Computed values

Compound, Space group, System, measured, Functional, Remark, Result
monoclinic TaTi₃Ge₂Si₆, C2, -, -, PET-OMat-S (machine-learned potential), -, shear modulus (Hill average) 103.2 GPa; Young's modulus (Hill average) 248.8 GPa; highest zone-centre vibration of the computed cell 390.4 cm⁻¹; energy of mixing from Ti2GeSi3 and Ta2GeSi3 in the C2 structure -5.151 meV/atom
monoclinic InGaO₃, -, -, "band gap 3.3 eV (β-Ga2O3 type, approximate)", PBE0@PBE, -, calculated band gap 4.14 eV
rhombohedral GeSb₂Se₄, R3̄m, -, -, PBEsol, -, volume 23.5 Å³ per atom
orthorhombic tungsten telluride, -, "2D form, 2 monolayers", -, rVV10, -, density of states within about 0.2 eV of the Fermi level 0.193 states/eV per atom
Ca2Si, Fm-3m, -, -, MACE-MPA-0+D3(BJ) (machine-learned potential), -, longitudinal speed of sound in a polycrystal 6.594 km/s; transverse speed of sound in a polycrystal 3.883 km/s; elastic Debye temperature 417.8 K
WC-type niobium mononitride, -, "neutral N self-interstitial, 36-atom supercell", -, PBE, -, density of states within about 0.4 eV of the Fermi level 0.160 states/eV per atom
trigonal ordered HgS₀.₅Te₀.₅, P3m1, "(112̄0) face, 8.8 Å thick film", -, PBEsol, -, mean distance to the nearest neighbour 2.569 Å; distance between the film's outermost nuclei 7.531 Å; shortest distance between two atoms 2.482 Å
TaN (tantalum mononitride), -, "(101̄0) surface slab, slab thickness of about 8 Å", -, PBE, -, density of states within about 0.2 eV of the Fermi level 0.380 states/eV per atom
wurtzite ZnTe, P63mc, -, "ZnTe (P63mc): band gap 2.3 eV (nanostructure, micro-photoluminescence of single nanowires at room temperature)", PBE0, -, calculated widest gap near the Fermi level 3.124 eV; calculated gap between filled and empty levels 3.124 eV
trigonal NiGa₂S₄ (nickel thiogallate), P3̄m1, "2D form, 2 monolayers", -, r2SCAN, not the ground state, ionization energy 4.85 eV
AlIn₃Ga₂Se₆, -, 2D form, -, PBE, doubtful: the cell and its end members may not have kept one structure, energy of mixing from AlGa5Se6 and AlIn5Se6 as such sheets 3.727 meV/atom
Fe4CoNi3, Cmmm, "Pt substituting for Ni (site 3 of 3), 16.7% Pt", -, PBEsol, -, lattice constant a 5.034 Å; lattice constant b 7.017 Å; lattice constant c 5.037 Å; mean distance from the doped site to its 12 nearest neighbours 2.547 Å; change in volume per atom 3.393 %
wurtzite ZnS, P63mc, "(10-10) surface, 13.1 Å film", ZnS (phase not stated): ionisation energy 7.5 eV, PBEsol, -, ionization energy 5.96 eV
HgZn3S4, P3m1, "(11-20) surface, 7.7 Å film", -, PBE+D3(BJ), -, ionization energy 5.95 eV
hcp strontium, P6₃/mmc, "(101̄0) face, 14.5 Å thick film", -, PBEsol, -, density of states within about 0.2 eV of the Fermi level 1.466 states/eV per atom
monoclinic GeHfN₂O, Cm, -, -, PBEsol, -, mean distance from Hf to its 4 nearest neighbours 2.051 Å